Computed values

As measured, AuSn (NiAs type, P63/mmc) at ambient pressure has a = 4.314, c = 5.512 Å. As measured, AuSn (δ, P63/mmc) at ambient pressure has a density of 11.7 g/cm³.
Q: What does DFT-PBEsol give for NiAs-type AuSn (pressure: 6 GPa)?
A: The unit-cell parameter a is 4.246 Å, the lattice parameter c is 5.454 Å, the D_calc is 12.31 g/cm^3, the average nearest-neighbor distance is 2.766 Å, the min. Sn–1NN distance is 2.805 Å and the maximum first-shell bond length around tin is 2.805 Å.

As measured, Li2Te (Fm-3m) has a = 6.5 Å (fluorite, X-ray diffraction) and a density of 3.39 g/cm³ (fluorite, X-ray).
Task: estimate the DFT-PBEsol result for antifluorite Li₂Te [Fm-3m].
Answer: unit-cell parameter a 6.470 Å, D_calc 3.469 g/cm^3 and average nearest-neighbor distance 2.802 Å

In experiments on unstrained TiB2 (hexagonal, P6/mmm), a = 3.028 Å and the density is 4520 kg/m³.
Q: What does DFT-PBEsol give for AlB2-type TiB₂ (biaxially strained by +2% in the (0001) plane)?
A: The unit-cell parameter a is 3.078 Å, the lattice parameter c is 3.156 Å, the D_calc is 4.457 g/cm^3, the average nearest-neighbor distance is 1.977 Å, the min. B–1NN distance is 1.777 Å and the maximum first-shell bond length around boron is 1.777 Å.

Experimentally, GaAs (F-43m) at ambient pressure has a density of 5.3169 g/cm³ (single crystal, 298 K). Experimentally, GaAs (zincblende, F-43m) at ambient pressure has a = 5.653 Å (table headed low temperature).
Task: estimate the DFT-PBEsol result for ZB GaAs (pressure: 1.5 GPa).
Answer: unit-cell parameter a 5.624 Å, D_calc 5.400 g/cm^3, average nearest-neighbor distance 2.435 Å, min. Ga–1NN distance 2.435 Å, maximum first-shell bond length around gallium 2.435 Å and volume change -1.942 %

Q: What does DFT-PBEsol give for AlBP₂ [P-4m2]?
A: The unit-cell parameter a is 3.468 Å, the lattice parameter c is 5.214 Å, the D_calc is 2.641 g/cm^3, the average nearest-neighbor distance is 2.109 Å, the min. Al–1NN distance is 2.312 Å and the maximum first-shell bond length around aluminum is 2.312 Å.

In the lab, Si (Fd-3m) at ambient pressure shows a = 5.4 Å (298 K, rounded to two digits). In the lab, Si (cubic, Fd-3m) at ambient pressure shows a density of 2.33 g/cm³ (298 K).
Q: What does DFT-PBEsol give for diamond cubic Si (pressure: 1.5 GPa)?
A: The unit-cell parameter a is 5.407 Å, the D_calc is 2.360 g/cm^3, the average nearest-neighbor distance is 2.341 Å, the min. Si–1NN distance is 2.341 Å, the maximum first-shell bond length around silicon is 2.341 Å and the volume change is -1.533 %.

Task: estimate the DFT-PBEsol result for AgCuAl₂ [Pmm2].
Answer: unit-cell parameter a 2.864 Å, cell parameter along the b axis 4.186 Å, lattice parameter c 4.920 Å, D_calc 6.344 g/cm^3 and average nearest-neighbor distance 2.644 Å

Task: estimate the DFT-PBEsol result for YAlN2 [P3m1] (at 1.5 GPa).
Answer: unit-cell parameter a 3.446 Å, lattice parameter c 5.421 Å, D_calc 4.287 g/cm^3, average nearest-neighbor distance 1.971 Å, min. N–1NN distance 1.853 Å and maximum first-shell bond length around nitrogen 2.047 Å

Experiment gives unstrained ZnS (F-43m) a = 5.41 Å (quoted from Landolt-Börnstein). Experiment gives unstrained ZnS (zinc blende, F-43m) a density of 4.1 g/cm³ (average for mineral).
Task: estimate the DFT-PBEsol result for zinc-blende ZnS [F-43m] (-1.6% uniaxial strain along [111]).
Answer: unit-cell parameter a 5.341 Å, D_calc 4.249 g/cm^3, average nearest-neighbor distance 2.306 Å, min. S–1NN distance 2.306 Å, maximum first-shell bond length around sulfur 2.315 Å and mean ε_trans 0.406 %

Task: estimate the DFT-PBEsol result for TiWN [P3m1].
Answer: unit-cell parameter a 2.979 Å, lattice parameter c 4.652 Å, D_calc 11.41 g/cm^3 and average nearest-neighbor distance 2.073 Å

When unstrained TiAl3 (D0_22, I4/mmm) is measured, the density is 3.45 g/cm³. When unstrained TiAl3 (D0_22, I4/mmm) is measured, a = 3.846, c = 8.594 Å.
Task: estimate the DFT-PBEsol result for D022 TiAl₃ [I4/mmm] (uniaxial strain ε = +1% along [110]).
Answer: unit-cell parameter a 3.836 Å, lattice parameter c 8.529 Å, D_calc 3.409 g/cm^3, average nearest-neighbor distance 2.699 Å, min. Al–1NN distance 2.699 Å and maximum first-shell bond length around aluminum 2.868 Å

In experiments on InN (P63mc), a = 3.533, c = 5.693 Å (hexagonal) and the density is 6.88 g/cm³.
Task: estimate the DFT-PBEsol result for wurtzite InN [P63mc].
Answer: unit-cell parameter a 3.539 Å, lattice parameter c 5.716 Å, D_calc 6.901 g/cm^3, average nearest-neighbor distance 2.157 Å, min. N–1NN distance 2.157 Å and maximum first-shell bond length around nitrogen 2.166 Å

When ZnSe (F-43m) is measured, a = 5.669 Å (cubic) and the density is 5.26 g/cm³ (theoretical density).
Q: What does DFT-PBEsol give for zinc-blende ZnSe?
A: The unit-cell parameter a is 5.630 Å, the D_calc is 5.371 g/cm^3, the average nearest-neighbor distance is 2.438 Å, the min. Zn–1NN distance is 2.438 Å and the maximum first-shell bond length around zinc is 2.438 Å.

When unstrained NbN (hexagonal) is measured, the density is 8.4 g/cm³. When unstrained NbN (δ (NbN II), hexagonal, P63/mmc) is measured, a = 2.968, c = 5.535 Å (X-ray powder diffraction).
Q: What does DFT-PBEsol give for anti-NiAs-type NbN (biaxially strained by -1.2% in the (0001) plane)?
A: The unit-cell parameter a is 2.923 Å, the lattice parameter c is 5.545 Å, the D_calc is 8.656 g/cm^3, the average nearest-neighbor distance is 2.184 Å, the min. N–1NN distance is 2.184 Å and the maximum first-shell bond length around nitrogen is 2.184 Å.

In experiments on LiI (Fm-3m), a = 6.025 Å (cubic rock salt, powder XRD) and the density is 4.061 g/cm³ (single crystal, 298 K).
Q: What does DFT-PBEsol give for LiI [Fm-3m]?
A: The unit-cell parameter a is 5.902 Å, the D_calc is 4.324 g/cm^3, the average nearest-neighbor distance is 2.951 Å and the mean nearest-neighbour (NN) distance of lithium for a coordination number of 6 is 2.951 Å.

Q: What does DFT-PBEsol give for W₂Mo [I4/mmm]?
A: The unit-cell parameter a is 3.145 Å, the lattice parameter c is 9.448 Å, the D_calc is 16.48 g/cm^3 and the average nearest-neighbor distance is 2.724 Å.